DFT results

- Hg3As2Br2 in P-1: HSE06+D3 calculated band gap 1.38 eV
- magnesium cadmium oxide Mg5CdO6 in No. 123: r²SCAN calculated band gap 2.07 eV
- intermetallic MnCo2In in No. 225: HSEsol calculated band gap 0.00 eV
- ordered Hg0.6Zn0.4Te in No. 119: r2SCAN+D3(BJ) calculated band gap 0.30 eV
- Hf2SSe2Te in No. 156, on the lattice of Ge2SSe2Te: HSE12s calculated band gap 0.00 eV
- intermetallic Ti3MoCu2 in No. 123: HSE06 calculated band gap 0.00 eV
- GaSSeTl in No. 186, +3.6% biaxial strain in the (0001) plane: LDA (remark: doubtful: the gap is so narrow that the bands may be crossed or inverted) calculated band gap 0.14 eV
- Lu4S in R-3m: r²SCAN calculated band gap 0.00 eV
- SrNiCu2 in R3m: HSE06 calculated band gap 0.00 eV
- CsSbBr6 in R-3: HSE06 calculated band gap 2.14 eV
- Ga2Al2PSb3 in Amm2: optB86b-vdW calculated band gap 0.00 eV
- C4Nb5Mo3 in Cm: optB86b-vdW calculated band gap 0.00 eV
- H2SeSi in No. 8, on the lattice of SiSH2: SCAN+rVV10 calculated band gap 1.49 eV
- ordered Mg0.25Cd0.75S in No. 156, +3% uniaxial strain along [0001]: LDA calculated band gap 1.26 eV
- Br5Cs2ITh in No. 107, -0.8% uniaxial strain along [100]: PBE0 calculated band gap 5.59 eV
- lithium scandium rhodium arsenide LiScRhAs in No. 216: PBEsol calculated band gap 0.55 eV
- wurtzite gallium phosphide in No. 186, +1.2% biaxial strain in the (10-10) plane: SCAN0 calculated band gap 2.84 eV [experiment: GaP (wurtzite, P63mc): band gap = 2.13 eV (nanostructure, 4 K)]
- C2F6S in No. 11: BEEF-vdW calculated band gap 4.11 eV
- RbAuO2 in Cmcm: r2SCANh calculated band gap 2.87 eV
- CGe2Pb3 in No. 119: LDA calculated band gap 0.00 eV
- Al5As3Se3 in No. 25: HLE16 calculated band gap 1.88 eV
- GeC in P-6m2, -3% biaxial strain in the (0001) plane, other dimensions held: HSE06 calculated band gap 1.06 eV
- intermetallic Y2Zr2Ag in No. 139: PBEsol calculated band gap 0.00 eV
- scandium gallium aluminum nitride Sc2GaAlN4 in No. 123, at 7.5 GPa: HSE06 calculated band gap 1.74 eV
- ZrGe4SiN8 in R3m: HSE06 calculated band gap 2.71 eV
- lanthanum sulfide chloride (LaSCl) in No. 62: HSE06 calculated band gap 2.73 eV
- Cd4S3Te in Cm, -1.5% uniaxial strain along [100]: r2SCAN+rVV10 calculated band gap 0.88 eV
- chalcopyrite silver aluminum selenide: DD-PBE0 calculated band gap 2.18 eV [experiment: band gap = 2.5 eV]
- calcium aluminum tantalum oxide Ca2AlTaO6 in No. 225: HISS+SOC calculated band gap 5.95 eV
- LiAgAlGaS4 in I-4: HSE06 calculated band gap 2.93 eV
- Ca2ZnO2ClBr in I4mm, on the lattice of Sr2ZnO2ClBr: HISS calculated band gap 4.08 eV
- ordered Hg0.25Zn0.75Se in No. 215: GLLB-SC calculated band gap 1.34 eV